We ran r2SCAN+rVV10 on Sn4SbTe7 [P-3m1] and found that its bulk elastic modulus is 34 GPa. When antiperovskite Mn3PtN [Pm-3m] is calculated with DFT (r2SCAN), the bulk elastic modulus is 140 GPa. When magnesium antimonate (MgSb2O6) [#162] is calculated with DFT (r2SCAN), the bulk elastic modulus is 129 GPa. When lithium scandium oxide (Li3Sc5O8) [#115] is calculated with DFT (r2SCAN), the bulk elastic modulus is 161 GPa. When PtZn2Ga [P63/mmc] is calculated with DFT (r2SCAN), the bulk elastic modulus is 134 GPa. We ran DFT (r2SCAN) on copper zirconium telluride (Cu3Zr3Te8) [#166] and found that its bulk elastic modulus is 57 GPa. We ran DFT (r2SCAN) on strontium cadmium silicide (Sr4Cd3Si5) [#187] and found that its bulk elastic modulus is 49 GPa. We ran DFT (r2SCAN) on titanium molybdenum silicide (Ti2Mo4Si5) [#72] and found that its bulk elastic modulus is 212 GPa. We ran DFT (r2SCAN) on WC-type tantalum mononitride and found that its bulk elastic modulus is 361 GPa. Measurements on TaN (P-6m2) find a bulk modulus of 351 GPa (powder, in situ high-pressure X-ray diffraction). When Ba4CaCu2V4F28 [#5] is calculated with r2SCAN+U, the bulk elastic modulus is 44 GPa. When sodium copper telluride (NaCu2Te2) [#164] is calculated with r2SCAN+rVV10, the bulk elastic modulus is 42 GPa. When sodium nickel oxide (Na4NiO4) [#2] is calculated with r2SCAN+U, the bulk elastic modulus is 59 GPa. We ran DFT (r2SCAN) on niobium monoxide (NbO) [#221] and found that its bulk elastic modulus is 260 GPa. When SrBi2O(BO3)2 [P63/m] is calculated with r2SCAN+rVV10, the bulk elastic modulus is 82 GPa. When Ti2GeSi3 [#59] is calculated with DFT (r2SCAN), the bulk elastic modulus is 129 GPa. We ran r2SCAN+D4 on Lu2SiI2 [#166] and found that its bulk elastic modulus is 25 GPa. We ran r2SCAN+rVV10 on tin antimonide (Sn3Sb4) [#166] and found that its bulk elastic modulus is 45 GPa. When NiGeS [#29] is calculated with DFT (r2SCAN), the bulk elastic modulus is 125 GPa. We ran r2SCAN+rVV10 on Na3SbS3 [P213] and found that its bulk elastic modulus is 27 GPa. When Li4FeSi2O7 [Cc] is calculated with r2SCAN+U, the bulk elastic modulus is 88 GPa. We ran DFT (r2SCAN) on tantalum gallium silicide (Ta3GaSi) [#26] and found that its bulk elastic modulus is 211 GPa. We ran DFT (r2SCAN) on sulfospurrite (calcium sulphosilicate) and found that its bulk elastic modulus is 80 GPa. We ran DFT (r2SCAN) on FeCrTeO6 [P-421m] and found that its bulk elastic modulus is 211 GPa. We ran DFT (r2SCAN) on Cu2ZnSiTe2S2 [#5] and found that its bulk elastic modulus is 69 GPa.